Computed values

* Cr2WMoN4 (P3m1), P3m1 order with 14% unlike pairs: DFT-PBE ΔE_f -0.37 eV per atom
* TiNiAl2 (I4/mmm): DFT-PBEsol (remark: doubtful: it includes the strain energy of another functional's geometry) ΔE_f -0.32 eV per atom
* tridymite-type aluminum orthophosphate (P6_3mc): DFT-PBE ΔE_f -2.62 eV per atom [lab value: AlPO4 (phase not stated): formation enthalpy = -1733.8 kJ/mol, or -2.9949 eV/atom (single crystal, 298 K)]
* ZrGe3O8 (Pmmm): WC (remark: doubtful: it includes the strain energy of another functional's geometry) ΔE_f -2.06 eV per atom
* yttrium orthotantalate (YTaO4) (P-4m2): DFT (LDA) ΔE_f -3.50 eV per atom [lab value: YTaO4 (M' monoclinic, P2/c): formation enthalpy = -2067 kJ/mol (powder, 298 K, oxide melt solution calorimetry with literature oxide enthalpies)]
* La3ScN (Pm-3m): DFT (r2SCAN) (remark: doubtful: it includes the strain energy of another functional's geometry) ΔE_f -0.59 eV per atom
* cesium lead iodide dibromide (CsPbIBr2) (P4/mmm): SevenNet-l3i5 (machine-learned potential) ΔE_f -1.30 eV per atom
* GeCO4 (C2): DFT (LDA) ΔE_f -1.52 eV per atom
* silver aluminium telluride (AgAlTe2) (P-3m1): PET-OMat-S (machine-learned potential) ΔE_f -0.20 eV per atom
* Be12Hf (I4/mmm): DFT-PBE ΔE_f -0.15 eV per atom
* NbTiSi2 (P-6m2): SCAN ΔE_f -0.39 eV per atom
* SnC7 (P-43m): PET-OMAD-S+D3(BJ) (machine-learned potential) ΔE_f 1.26 eV per atom
* Sn3Si5 (P-43m): DFT (r2SCAN) ΔE_f 0.15 eV per atom
* fcc chromium(II) hydride: DFT-PBE (remark: not the ground state) ΔE_f 0.06 eV per atom
* WCo (R-3m): DFT-PBEsol ΔE_f 0.28 eV per atom
* TiNbO4 (Cmmm): DFT (r2SCAN) (remark: doubtful: it includes the strain energy of another functional's geometry) ΔE_f -3.09 eV per atom
* NaCuI2 (P4/mmm): PET-MAD-S 1.6 (machine-learned potential) ΔE_f -0.76 eV per atom
* LiBiSe2 (R-3m): DFT-PBE ΔE_f -0.73 eV per atom
* GeSb2S4 (I-4m2): DFT-PBE (remark: doubtful: it includes the strain energy of another functional's geometry) ΔE_f -0.15 eV per atom
* LaYGa2O6 (P-3m1): DFT-PBE ΔE_f -2.65 eV per atom
* LiSbOS (R3m): DFT-PBEsol ΔE_f -1.00 eV per atom
* α-PbO (P4/nmm): DFT (LDA) (remark: doubtful: it includes the strain energy of another functional's geometry) ΔE_f -1.27 eV per atom [lab value: formation enthalpy = -219 kJ/mol, or -1.13 eV/atom (litharge, 298 K)]
* MgCdZn4O6 (Cm): DFT (r2SCAN) ΔE_f -1.75 eV per atom
* Ti2SeTe3 (P3m1): PBE+D3(BJ) ΔE_f -0.68 eV per atom